DFT results

DFT (r2SCAN) run on SrHgAl (space group Imm2) finished: magnetization M = 0.00 μB/atom
r2SCAN+rVV10 run on K2Hf2S5 (space group C2/m) finished: ΔH_f = -1.77 eV/atom
DFT (r2SCAN) run on K2CdSnO4 (space group C2, no. 5) finished: calculated band gap = 2.22 eV
the Boltzmann equation for a metal (r2SCAN, scaled by Ziman's formula, with PBEsol's spin-orbit correction) run on ScHf2N3 (space group P-3m1) finished: Ziman resistivity ρ_e-ph at T = 77 K (r²SCAN plus SOC correction, if any) = 1.58 μΩ-cm
r2SCAN+U run on CuCrTeO6 (space group P42nm, no. 102) finished: maximum atomic magnetic moment μ_max = 2.25 Bohr magnetons, magnetization = 0.13 T, Fermi-level spin polarization magnitude = 100 %, min(E_non-FM) − E_FM = -72 meV per magnetic atom
DFT (r2SCAN) run on Sc4AsS3 (space group Cmmm, no. 65) finished: volume per atom = 18.4 Å³/atom
DFT (r2SCAN) run on α-Mg2V2O7 finished: magnetization M = 0.00 μB/atom
DFT (r2SCAN) run on 8H-ZnS (space group P63mc), (21-30) surface finished: surface energy per unit area = 0.62 J/m2
Boltzmann equation in r2SCAN, with Se's mass set to 28.1 run on Si2Se (space group Ama2, no. 40), temperature: 300, grain: 20, mass of: Se, mass: 28.1 finished: share of κ_lat due to interband phonon tunnelling at 300 K (r2SCAN, Boltzmann equation, mass substitution on one element) = 0.56 %, 4-phonon to total scattering rate ratio τ_4ph⁻¹/τ_tot⁻¹ for heat-carrying modes with one element's mass rescaled (phonon BTE, r2SCAN, 300 K) = 8.5 %, phonon mean free path at 50% cumulative lattice thermal conductivity at 300 K (BTE, r2SCAN, one element's mass changed) = 98.3 nm, κ_L along a at 300 K (BTE, r2SCAN, one element's mass modified) = 19.03 W/(m·K), r2SCAN lattice thermal conductivity κ_lat in the b direction at 300 K from the Boltzmann transport equation with one element's mass altered = 24.18 W/(m·K), κ_ph ∥ c (300 K, phonon BTE, DFT-r2SCAN, modified mass for one element) = 21.09 W/(m·K)
r2SCANh, of the electrons alone, at long wavelengths run on MgBeSi2As4 (space group I-4, no. 82) finished: n_max − n_min = 0.056, refractive index n = 2.978
hybrid DFT (HSE06) run on ScVO2(TeO3)2 (space group P21/c) finished: calculated band gap = 3.77 eV
r2SCAN+rVV10, for the best-conducting or the mean polarisation run on La4IrSe3 (space group R-3m, no. 166) (remark: above a zero of ε1 at 1.67 eV that is too damped to count) finished: lowest plasmon energy (best-conducting or mean polarization) = 11.39 eV
r2SCAN+rVV10 run on In2AlAs3 (space group I-4m2) finished: magnetization M = 0.00 μB/atom
r2SCAN+rVV10, for the best-conducting or the mean polarisation run on Ga3Te4 (space group P-43m, no. 215) finished: lowest plasmon energy (best-conducting or mean polarization) = 1.02 eV
hybrid DFT (HSE06) run on BaTa4O6 (space group P4/mmm, no. 123) finished: thermal-conductivity-weighted median phonon mean free path at 300 K from HSE06 BTE calculations = 29.3 nm, fractional four-phonon scattering rate Γ_4/Γ_tot of heat-carrying phonons at 300 K from the HSE06 Boltzmann transport equation (BTE) = 8.7 %
phonons at Γ and the response to a field (r2SCAN) run on LiCaN (space group Pnma, no. 62) finished: ε_s (AMSET input) = 12.1, effective PO phonon energy ħω_PO = 64 meV
hybrid DFT (HSE06) run on K2MgSiTe4 (space group I-42m, no. 121) finished: magnetization M = 0.00 μB/atom
r2SCANh run on Sr2GaTaO6 (space group I4/m, no. 87) finished: high-frequency dielectric constant ε_∞ = 4.00, frequency of the softest optical mode at the Brillouin-zone center = 27 cm-1, highest Γ-point phonon frequency including LO–TO splitting = 871 cm-1
hybrid DFT (HSE06) run on K2ThMo3O12 (space group C2/c) finished: calculated E_g (direct) = 5.06 eV
r2SCAN+rVV10 run on MoNi8 (space group I4/mmm, no. 139) finished: photon-energy span of the hyperbolic band = 0.00 eV, CIE 1976 a,b chroma = 2, color coordinate L* = 88, a* = 0.00, b* (yellowness/blueness) = 2, plasma energy (minimum over polarisation directions) = 3.72 eV
rev-vdW-DF2 run on LaHCl2 (space group P63/mmc, no. 194) finished: density ρ = 3.89 g/cc, energy relative to the most stable decomposition products = -8 meV atom⁻¹
r2SCAN+rVV10 run on AgCd2GaSe2S2 (space group Cm, no. 8) finished: volume per atom = 24.6 Å³/atom
hybrid DFT (HSE06) run on LuAlO3 (space group Pnma) finished: ΔH_f = -3.43 eV/atom
a fit to the RPA's screening (on r2SCAN's bands) run on Si(SO4)2 (space group C2/c, no. 15) finished: reciprocal screening length = 1.43 Å⁻¹
hybrid DFT (HSE06) run on Sr2GaNbO6 (space group I4/m, no. 87) finished: calculated E_g (direct) = 4.96 eV, calculated E_gap with SO coupling = 4.92 eV [observed: band gap 3.8 eV (powder, diffuse reflectance)]
r2SCAN+rVV10 run on AgMg2GaTe4 (space group I-42m) finished: r2SCAN phonon thermal conductivity in the a direction at 300 K from Boltzmann transport theory = 2.57 W/(m·K), b-axis lattice thermal conductivity at 300 K from the Boltzmann transport equation with r2SCAN = 2.57 W/(m·K), κ_L,c(300 K) from DFT (r2SCAN) + phonon BTE = 2.47 W/(m·K), phonon MFP at 50% of cumulative κ_L at 300 K from the Boltzmann transport equation with r2SCAN = 74.1 nm, average LTC at 300 K excluding isotope scattering, from r2SCAN Boltzmann transport calculations = 2.57 W/(m·K), four-phonon (4ph) share of scattering among the phonons responsible for heat transport at 300 K from the Peierls–Boltzmann equation in r2SCAN = 24.4 %
HSE06 with spin-orbit coupling where it matters, at 300 K run on BaSrZrSnO6 (space group F-43m, no. 216), carriers: electrons finished: density of states effective mass for electrons m_de with the HSE06 hybrid functional = 0.42 m_0
PBEsol, quasi-harmonic to first order run on Sc2Al (space group P63/mmc) finished: PBEsol coefficient of linear thermal expansion (CLTE) at 300 K, averaged over the three axes = 11.0 10⁻⁶/K, average linear thermal expansion coefficient from 300 to 1000 K calculated with PBEsol = 11.7 10⁻⁶/K, GGA-PBEsol mean Grüneisen coefficient at 300 K = 1.242, PBEsol thermal pressure coefficient at 300 K = 2.38 MPa/K
DFT (r2SCAN) run on Mg5Ga6 (space group Cmmm, no. 65), (010) facet finished: E_vac − E_F = 4.02 eV
Boltzmann equation in r2SCAN run on spinel MnCr2O4 (remark: without scattering by spins) finished: max/min LTC anisotropy at 300 K (DFT-r2SCAN + BTE) = 1.00, lowest directional κ_L at 300 K (r2SCAN, phonon BTE) = 30.97 W/(m·K), lattice thermal conductivity (κ_xx + κ_yy + κ_zz)/3 at 300 K in r2SCAN = 30.97 W/(m·K)
DFT (r2SCAN) run on Sc3RhSi3 (space group Pnma) finished: intermediate principal plasma energy normalized to the largest = 0.93, total solar absorptance of a smooth, flat surface = 50 %, luminous transmittance in daylight (200 nm film) = 0.00 %, Q_LSP (−ε′/ε″) at 555 nm = 0.00, R at 555 nm = 47 %, reflectance contrast between polarisations at 555 nm = 7 points
Boltzmann equation in r2SCAN+rVV10 run on β-AuSe (space group C2/m, no. 12) finished: relative coherence contribution to the lattice thermal conductivity at 300 K (BTE, r2SCAN) = 0.00 %, mode-averaged phonon linewidth normalized by frequency at 300 K in r2SCAN with van der Waals corrections = 0.7 %